Calculations on VIr (I41/amd) with HISS yield a volume of 13.3 A^3/atom. As measured, VIr (P4/mmm) has a volume of 13.79 Å³/atom (diffraction). Calculations on Ti3Ni2Ga (P4/mmm) with BEEF-vdW yield a volume of 14.5 A^3/atom. Calculations on the magnesium zinc telluride MgZn2Te3 (No. 115) with BEEF-vdW yield a volume of 31.8 A^3/atom. Calculations on ordered In0.75Ga0.25P (No. 6) with DFT-PBEsol yield a volume of 24.0 A^3/atom. With DFT-r2SCAN, we obtain for the scandium indium gallium nitride ScInGaN3 (No. 156) (uniaxial strain ∥ [0001]: +0.75%) a volume of 11.2 A^3/atom. Calculations on the lanthanum cobalt germanide LaCo2Ge2 (No. 139) with PET-OMAD-S (machine-learned potential) yield a volume of 16.5 A^3/atom. With DFT-PBEsol, we obtain for iridium pernitride (IrN2) (No. 14) a volume of 9.0 A^3/atom. With PET-OMat-S (machine-learned potential), we obtain for intermetallic LaYGa2Zn2 (No. 164) a volume of 21.9 A^3/atom. Calculations on Sn4SSe7 (P3m1) with rVV10 yield a volume of 26.6 A^3/atom. Calculations on intermetallic TiRh2Pd (No. 123) with DFT-r2SCAN yield a volume of 14.2 A^3/atom. With DFT-HSE06, we obtain for Lu4CS2 (No. 65) a volume of 20.8 A^3/atom. With DFT-r2SCAN, we obtain for Cu4Si2S4TeSe (No. 8) a volume of 19.3 A^3/atom. Calculations on Hg3SeTe2 (No. 5) with DFT-PBEsol yield a volume of 28.5 A^3/atom. With PET-MAD-S 1.6 (machine-learned potential), we obtain for Mg3Te2Cl2 (No. 199) a volume of 25.1 A^3/atom. Calculations on intermetallic Fe5Pt (No. 65) with DFT-r2SCAN yield a volume of 12.5 A^3/atom. With B3LYP+SOC, we obtain for ordered Hg0.25Zn0.75Te (No. 215) a volume of 32.1 A^3/atom.